[DFT-PBE] barium strontium titanium oxide (BaSrTi2O6) (I4mm, no. 107): lattice parameter along the a axis = 5.604 Å, lattice parameter c = 8.200 Å, density ρ = 5.373 g/cm³, mean nearest-neighbour distance = 2.076 Å
[PBEsol+U] calcium yttrium chromium oxide (CaY2CrO6) (R-3, no. 148): calculated bandgap energy = 0.00 eV
[DFT-r2SCAN] In-Al-Bi compound InAlBi2 (P3m1, no. 156): heat of formation = 0.00 eV/atom
[DFT-PBEsol] Cd4Zn2SeS5 (P3m1, no. 156): hole effective mass (harmonic mean over directions) = 0.338 m₀, VRH shear modulus G = 20.02 GPa, E_Hill = 54.29 GPa, single-crystal elastic constant C11 = 91.81 GPa, single-crystal elastic constant C12 = 46.19 GPa
[rigid-ion Morse (force field)] GeSiO4 (P21/c, no. 14), +0.5% strain applied along the [010] axis: cell volume per atom = 8.9 Å³/atom
[MACE-MPA-0 (machine-learned potential)] MgMnTe2 (Cm): θD^el = 176.6 K
[DFT-PBE] ruthenium platinum oxide (RuPtO4) (Cmmm, no. 65), +1.5% strain applied along the [010] axis: density of states N(E) averaged over approximately EF ± 0.2 eV = 0.611 states/eV per atom
[DFT-PBE] titanium oxide (TiO2) (P42/nmc, no. 137): cell volume per atom = 10.2 Å³/atom [measured: TiO2 (P42/mnm): volume = 10.41 Å³/atom (diffraction)]
[DFT-PBE] AlH3 (R-3c) (remark: without LO-TO splitting): highest Γ-point phonon frequency = 1984 cm^-1
[DFT-PBEsol] magnesium zinc sulfide (MgZn3S4) (Pmc21, no. 26): density ρ = 3.612 g/cm³, mean nearest-neighbour distance = 2.333 Å, lattice parameter along the a axis = 3.832 Å, unit cell dimension b = 13.36 Å, lattice parameter c = 6.262 Å
[MACE-MPA-0 (machine-learned potential)] Ag-Cu-Al compound AgCu5Al6 (Pmmm, no. 47) (remark: without LO-TO splitting): highest Γ-point phonon frequency = 283 cm^-1
[PBE+D4] Hg2BiCl (R3m): cell volume per atom = 35.4 Å³/atom
[LAK] Zn4SnSiO8 (C2/m, no. 12) (remark: doubtful): hole effective mass (harmonic mean over directions) = 2.207 m₀
[r²SCAN+rVV10] indium antimonide (InSb) (remark: doubtful: the gap is so narrow that the bands may be crossed or inverted): calculated bandgap energy = 0.09 eV [measured: band gap = 0.18 eV (cubic, 300 K)]
[SevenNet-0 (machine-learned potential)] BaTiCO (P3m1) (remark: doubtful: it relaxed to a cell whose proportions differ from the given one's by over 8%): heat of formation = -1.08 eV/atom
[GFN1-xTB (tight binding)] CSi2N4 (P21/m, no. 11) (remark: without LO-TO splitting): highest Γ-point phonon frequency = 1099 cm^-1
[DFT (LDA)] silver copper manganese arsenide (AgCuMn2As2) (Pm, no. 6), -1.5% strain applied along the [100] axis: net spin moment = 0.00 μ_B/atom
[DFT (LDA)] Sc3AlIn2N6 (C2/m): average nearest-neighbor distance at the 6-coordinate Al site = 2.128 Å
[DFT-PBE] calcium strontium titanium oxide (Ca2SrTi3O9) (Amm2, no. 38), -1.5% strain applied along the [100] axis: hole effective mass (harmonic mean over directions) = 1.229 m₀
[DFT-PBEsol] silver chromium sulfide (AgCrS2) (R3m, no. 160), AFM stacking of FM (10-10) layers: cell volume per atom = 17.1 Å³/atom [measured: AgCrS2 (R3m): volume = 17.93 Å³/atom (4 K, diffraction)]
[LAK] potassium niobium oxide (KNbO3) (Pm-3m, no. 221): lowest zone-center optical phonon frequency (negative if imaginary) = -280.5 cm^-1
[HSE06@PBE] AlBN2 (P3m1, no. 156): calculated minimum direct band gap = 6.531 eV
[DFT-PBE] Ba2InTaO6 (P4/mmm), -1.5% biaxial strain in the (110) plane (remark: doubtful): hole effective mass (harmonic mean over directions) = 0.641 m₀
[DFT-PBEsol] lanthanum scandium oxide (La3ScO6) (R3, no. 146), (0001) in-plane biaxial strain of -0.8%: strain perpendicular to the (0001) plane = 0.658 %